Calculated properties

According to rigid-ion Morse (force field), α-quartz GeO$_2$ (space group P3$_1$21, no. 152) has a cell volume per atom of 17 Å^3/atom. In the lab, GeO2 (P3121) shows a volume of 13.53 Å³/atom (diffraction).
According to DFT-PBEsol, MgZn$_5$O$_6$ (space group P3m1, no. 156) (-1.5% uniaxial strain parallel to [1-100]) has a lattice parameter a of 3.216 Å, a unit-cell parameter c of 15.65 Å, a mass per unit volume of 5.240 g/cm³, an average distance from each atom to its closest neighbor of 1.970 Å, a shortest bond length from Mg to its first coordination sphere of 1.956 Å and a first-shell Mg bond distance (max.) of 1.980 Å.
According to PBE+D3(BJ), Sn$_5$S$_3$Se$_7$ (space group Cm, no. 8) (+2.4% (010) biaxial strain) has a lattice parameter a of 13.91 Å, a length of lattice vector b of 3.758 Å, a unit-cell parameter c of 14.80 Å, a mass per unit volume of 5.346 g/cm³, an average distance from each atom to its closest neighbor of 2.671 Å and a shortest bond length from Sn to its first coordination sphere of 2.602 Å.
According to DFT-r2SCAN, Sr$_2$HfTiO$_6$ (space group P4/mmm, no. 123) (external pressure of 6 GPa) has a cell volume per atom of 13 Å^3/atom.
According to non-SCC DFTB (tight binding), SiO$_2$ (space group I4/mmm, no. 139) (+1.5% (001) biaxial strain) has a strain energy of 4.209 meV/atom and an average in-plane normal stress (+ tensile, − compressive) of 2.711 GPa.
At the PBE0 level, SSb$_2$SeTe (space group R3m, No. 160) (-2.25% biaxial strain in the (0001) plane, other dimensions held) (remark: doubtful: the step to a band edge, which was taken from another method's bands, may not hold here) shows a computed band gap E$_g$ of 0.7 eV.
At the DFT-PBEsol level, Lu$_2$ScInN$_4$ (space group I-4m2, no. 119) shows an orientationally averaged effective hole mass (harmonic average) of 0.342 mₑ, a shear modulus (VRH average) of 129.6 GPa, a modulus of elasticity (Hill average) of 315.9 GPa, a C$_{11}$ of 354.2 GPa and a C$_{12}$ of 96.19 GPa.
According to SCAN, InBr (space group Pm-3m, no. 221) has a cell volume per atom of 31 Å^3/atom. When InBr (Cmcm) is measured, the volume is 32.67 Å³/atom (diffraction).
According to EAM (force field), Co2FeMg (space group Fm-3m) has a C$_{11}$ of 126.8 GPa, a C$_{12}$ of 129.1 GPa and a C$_{44}$ of 23.98 GPa.
At the DFT-PBEsol level, ZrPtGe (space group F-43m, no. 216) shows a softest optical mode frequency at q = 0 (negative if unstable) of 177.6 cm-1 and a mean clamped-ion dielectric constant of 17.24.
According to DFT-PBE, Pd (space group Fm-3m, no. 225) has a bulk modulus B$_0$ of 167 GPa. In experiments on Pd (Fm-3m), the bulk modulus is 190 GPa (powder, X-ray diffraction in a diamond anvil cell to 80 GPa).
According to DFT-r2SCAN, InC (space group P6$_3$/mmc, no. 194) has a cell volume per atom of 16 Å^3/atom.
According to PBE+U, Si$_2$N$_2$O (space group Imm2, no. 44) (remark: doubtful) has an orientationally averaged effective hole mass (harmonic average) of 2.181 mₑ.
At the DFT-PBEsol level, HfTiNbN$_3$ (space group I4mm, no. 107) (-0.5% uniaxial strain parallel to [110]) shows a cell volume per atom of 11 Å^3/atom.
At the PW91 level, WC (space group P6$_3$mc, no. 186) shows an average DOS within approximately ±0.2 eV of the Fermi level of 0.421 states/eV per atom.
At the DFT-PBE level, Lu$_3$Fe$_6$Ni$_2$Ga (space group P6$_3$/mmc, no. 194) shows a magnetic moment per atom of 1.0 Bohr magnetons per atom.
According to DFT-PBEsol, VHf2NbO8 (space group Cmm2) has a maximum local spin moment of 1.675 Bohr magnetons.
According to DFT-PBE, MgZn$_2$Te$_3$ (space group P3m1, no. 156) has a formation energy from the elements of -0.6 eV/atom.
At the WC level, MgNi2O3 (space group P-3m1) shows an orientationally averaged effective hole mass (harmonic average) of 1.389 mₑ and a maximum local spin moment of 1.541 Bohr magnetons.
At the DFT (LDA) level, CdZnW2O8 (space group P2) (+3% uniaxial strain along [010], other dimensions held) shows an average distance from each atom to its closest neighbor of 1.891 Å, a shortest bond length from Zn to its first coordination sphere of 2.031 Å and a first-shell Zn bond distance (max.) of 2.353 Å.
At the DFT-r2SCAN level, Ti$_2$HfMoC$_4$ (space group C2/m, no. 12) shows an average DOS within approximately ±0.2 eV of the Fermi level of 0.319 states/eV per atom.
At the PBE+D3(BJ) level, Bi2Sb2Se3Te3 (space group R3m) (remark: doubtful: the gap is so narrow that the bands may be inverted) shows an electron band mass of 0.12 mₑ.
At the SCAN level, HfTiTa$_2$N$_4$ (space group P2/m, no. 10) (remark: doubtful: it includes the strain energy of another functional's geometry) shows a formation energy from the elements of -1.5 eV/atom.
According to GLLB-SC, Al3B4N7 (space group Cm) has an orientationally averaged effective hole mass (harmonic average) of 1.682 mₑ.
At the DFT-PBE level, YNi$_3$Ga$_2$ (space group P6/mmm, no. 191) shows a cell volume per atom of 15 Å^3/atom. Experimentally, YNi3Ga2 (P6/mmm) has a volume of 14.99 Å³/atom (diffraction).
According to rSCAN, MgTi$_4$O$_8$ (space group R-3m, no. 166) (+1.5% (0001) biaxial strain) has a computed band gap E$_g$ of 0.0 eV.
According to DFT-r2SCAN, PtS (space group P4$_2$/mmc, no. 131) (under +3.6% shear between [110] and [001]) (remark: without LO-TO splitting) has a top zone-centre optical mode of 471 cm-1.
According to DFT-PBE, CsFe$_2$SiAs (space group I4mm, no. 107) (+1.5% (001) biaxial strain) has a magnetic moment per atom of 0.5 Bohr magnetons per atom.
According to DFT (LDA), Ta3NbC4 (space group Pmmm) (remark: doubtful: it includes the strain energy of another functional's geometry) has a formation energy from the elements of -0.7 eV/atom.
At the DFT-PBE level, HfZrGe$_2$O$_8$ (space group P-4m2, no. 115) shows a formation energy from the elements of -2.3 eV/atom.
At the DFT-PBE level, AgPd$_6$AuSn$_4$ (space group P-3m1, no. 164) (external pressure of 6 GPa) shows a lattice parameter a of 4.563 Å, a unit-cell parameter c of 11.35 Å, a mass per unit volume of 11.51 g/cm³, an average distance from each atom to its closest neighbor of 2.721 Å, a shortest bond length from Ag to its first coordination sphere of 2.820 Å and a first-shell Ag bond distance (max.) of 3.100 Å.
At the DFT-PBE level, K$_3$BiSbCl$_9$ (space group P3m1, no. 156) shows an orientationally averaged effective hole mass (harmonic average) of 0.994 mₑ.